PET-MAD-S 1.6 (machine-learned potential) predicts that In2WO6 in P42/mnm has a volume per atom of 12.3 Å³/atom. WC predicts that MnSe in Cmc2_1 (remark: doubtful) has a hole effective mass (harmonic mean over directions) of 0.982 m0. PET-MAD-S 1.6 (machine-learned potential) gives InZn in Pm-3m a volume per atom of 20.2 Å³/atom. Measurements on unstrained Fe0.75Pt0.25 (alloy, Fm-3m) find a saturation moment per atom of 2.27 μB (experiment). PBEsol predicts that L12-ordered PtFe3 (uniaxial [001] strain of +1%) has a magnetic moment per atom of 1.99 μ_B/atom. Experiment gives unstrained AlSb (F-43m) a band gap of 1.63 eV (300 K). PBEsol predicts that wurtzite AlSb ((11-20) in-plane biaxial strain of +1%) has a theoretical bandgap of 0.93 eV. PBEsol gives Ni6FeMn in P4/mmm an electronic DOS in a window of about ±0.4 eV centered on the Fermi energy of 0.902 states/eV per atom, an electron spin polarization in an energy window around EF of -19.87 % and a largest local spin magnetic moment μ_spin of 3.182 μ_B. RPBE gives Nb2YLaO8 in I-4 (remark: doubtful: it includes the strain energy of another functional's geometry) a formation enthalpy of -3.02 eV/atom. LDA gives Al3TiN4 in P-43m a formation enthalpy of -1.58 eV/atom. CHGNet 0.3.0 (machine-learned potential) gives Ta2NbO6 in P-3m1 ((0001) in-plane biaxial strain of -2.4%) a lowest zone-center optical phonon frequency (negative if imaginary) of 73.64 cm^-1. PBE predicts that Mn4Ba3Ge16 in I4/mmm has a magnetic moment per atom of 0.37 μ_B/atom. PBE gives In5P4As in R3m (-3% biaxial strain in the (0001) plane) a volume per atom of 25.9 Å³/atom. AM05 gives SnTiBa2O6 in P4/mmm ((001) in-plane biaxial strain of +1%) a volume per atom of 13.5 Å³/atom. PBEsol predicts that Zn2STe in P-4m2 ((110) in-plane biaxial strain of -2.25%) has a me* of 0.13 m0. r²SCAN predicts that Al2PAs in R3m (-3.6% (11-20) biaxial strain, out-of-plane dimension fixed) has a strain energy of 38.29 meV/atom and an average of the two in-plane principal stresses (tension taken as positive) of -8.358 GPa. PBEsol gives PbSi2C3 in I-4m2 a bulk modulus of 175 GPa. optB88-vdW gives HfSnS2Se2 in P3m1 (+1% biaxial strain in the (0001) plane) a strain energy of 2.028 meV/atom and an average of the two in-plane principal stresses (tension taken as positive) of 1.302 GPa. PBE gives Ba2HgZnO4 in P2 (+3% biaxial strain in the (100) plane) a theoretical minimum vertical band gap of 1.596 eV. MACE-MPA-0 (machine-learned potential) predicts that Ga3InCd2O8 in R-3m has a bulk modulus of 139 GPa. LDA gives ZrS2 in P-3m1 a volume per atom of 21.1 Å³/atom. PBE+D3(BJ) predicts that InSbTe3 in C2/m has an electronic DOS in a window of about ±0.4 eV centered on the Fermi energy of 0.299 states/eV per atom and an energy relative to the P-1 ordering of 2.303 meV/atom. Experiment gives TiO2 (rutile, P42/mnm) a highest zone-centre phonon of 826 cm⁻¹ (Raman). PBEsol gives TiO2 in Pnma (remark: without LO-TO splitting) a maximum zone-center phonon frequency (no LO-TO splitting) of 1006 cm^-1. In the lab, unstrained SnZnO3 (R-3) shows a band gap of 3.7 eV (powder, optical absorption). PBE gives ilmenite-type SnZnO3 in R-3 ((0001) in-plane biaxial strain of +1%) a theoretical bandgap of 1.41 eV. PBEsol gives a 2D form of Sn2Ge2Se5S3 (both in-plane lattice constants changed by +1.2%) a me* of 0.37 m0. r²SCAN predicts that BaKI3 in Pnma has a theoretical bandgap of 4.56 eV. PBE predicts that CsCl-type LaAg ((001) in-plane biaxial strain of +2%) has an electronic DOS in a window of about ±0.2 eV centered on the Fermi energy of 1.096 states/eV per atom, a Fermi-surface average of vF of 4.448 10⁵ m/s, a strain energy of 1.934 meV/atom and an average of the two in-plane principal stresses (tension taken as positive) of 0.601 GPa. PBE+D3(BJ) gives AlB3N4 in Pmm2 (under 3 GPa) a lattice parameter a of 2.631 angstrom, a lattice constant b of 5.985 angstrom, a c-axis lattice parameter of 4.696 angstrom, a ρ of 2.592 g/cm^3, a mean nearest-neighbour (NN) spacing of 1.496 angstrom and a shortest N–neighbor distance in the first coordination shell of 1.363 angstrom. Experimentally, FeLiP2O7 (P21) has a = 4.809, b = 8.057, c = 6.928 Å (neutron powder diffraction, on the paper's own axes). PBE predicts that FeLiP2O7 in P2_1 (uniaxial [001] strain of -2%) (remark: not the ground state) has a lattice parameter a of 4.945 angstrom, a lattice constant b of 8.302 angstrom, a c-axis lattice parameter of 6.902 angstrom, a ρ of 2.921 g/cm^3, a mean nearest-neighbour (NN) spacing of 1.612 angstrom and a shortest P–neighbor distance in the first coordination shell of 1.520 angstrom. PBEsol predicts that V3Fe3Co2 in P-4m2 (+1% biaxial strain in the (001) plane, other dimensions held) (remark: doubtful) has a mean nearest-neighbour (NN) spacing of 2.447 angstrom, a shortest Fe–neighbor distance in the first coordination shell of 2.437 angstrom and a longest Fe–X distance (X = first-shell neighbor) of 2.480 angstrom. PBEsol predicts that TlCu2LaBa2O7 in Pmm2 (remark: doubtful) has an electronic DOS in a window of about ±0.4 eV centered on the Fermi energy of 0.154 states/eV per atom. r²SCAN predicts that Sn2Ba3 in P4_32_12 (uniaxially strained by -1.5% along [001], zero transverse strain) (remark: doubtful: the k-points may have missed a band edge, or a crossing of bands) has a theoretical bandgap of 0.69 eV. PBEsol gives NiRuSi4 in P4/mmm a volume per atom of 13.9 Å³/atom. r2SCAN+D3(BJ) predicts that Cs2SnPbCl6 in P4/mmm has a me* of 0.22 m0.